Simulation summary

compound, space group, theory, result, observed
SnGa2AuSr, Imm2, r2SCAN, EFG tensor eigenvalue Vzz for Sr 3.17 ×10²¹ V/m²; asymmetry parameter η of the Sr EFG tensor 0.29; absolute value of eQV_zz/h at the strontium nucleus 23.4 MHz; maximum strontium nuclear quadrupole resonance (NQR) frequency 3.87 MHz; EFG tensor eigenvalue Vzz for Sn -11.0 ×10²¹ V/m²; asymmetry parameter η of the Sn EFG tensor 0.21, -
BiK2Si3O9, R3, r2SCAN, nearest-neighbour Si–O distance 1.59 angstrom; nearest-neighbour Bi–O distance 2.11 angstrom; nearest-neighbour K–O distance 2.61 angstrom, -
RhCoY2B2N2, P-4m2, r2SCAN, CIELAB lightness L* 68; CIE a* 5; yellowness (b*) 2; C* (CIELAB color) 6, -
C22H12S, P21, r²SCAN+rVV10, mean atomic volume 9 Å^3/atom, "volume = 9.98 Å³/atom (298 K, diffraction)"
Zn3Rh4Ge, P4/mmm, r2SCAN, electron occupation of the 4d subshell per rhodium atom 8.6; band center ε_4d − EF of occupied Rh states -2.41 eV; electron occupation of the 3d subshell per zinc atom 10; band center ε_3d − EF of occupied Zn states -7.06 eV; electron occupation of the 4s subshell per germanium atom 1.4; band center ε_4s − EF of occupied Ge states -9.80 eV, -
pseudocubic Si3P4, P-43m, r²SCAN + spin-orbit coupling, SOC-induced split-off energy of the valence band 0.019 eV; valence-band spin-splitting energy 0.00 meV; CB spin splitting 0.00 meV, -
CaCN2, Pnma, r2SCAN, electron density-of-states effective mass 1.7 mₑ; CB effective density of states at room temperature 5.4e+19 per cm³; energy offset of the second conduction band from the first 0.00 eV; effective mass of a hole (m*h) 1.4 mₑ; valence band DOS mass 3.4 mₑ; effective density of states at the valence band edge at room temperature 1.6e+20 per cm³, -
Ca3Ga11, Immm, r2SCAN, optical absorption per unit volume of a small spherical particle in water between 400 and 700 nm 10 μm²/μm³; optical absorption per unit volume of a small spherical particle in water between 700 and 1350 nm 4.2 μm²/μm³, -
MoCoRbCl6, C2, r²SCAN+U+rVV10, formation energy per atom -1.4 eV atom⁻¹, -
Pd3NaO4, Pm-3n, r2SCAN, wavelength of the dip in reflectivity 460 nm; reflectance at the local minimum of the reflection spectrum 34 %, -
CuRuSc2, P4/mmm, r2SCAN, unscreened free-carrier plasma energy ħω_p 5.25 eV; minimum unscreened ħω_p over polarizations 4.70 eV; energy of the lowest plasmon mode 12.68 eV; plasmonic quality factor −ε1/ε2 at 633 nm 0.02; total solar absorptance of an opaque surface 43 %; luminous transmittance T_lum for a 10 nm thin film 29 %, -
Ta2Ni3B2, Cmmm, r2SCAN, N(EF) with SOC 0.43 per eV per atom; cohesion energy calculated with SO coupling 6.36 eV atom⁻¹, -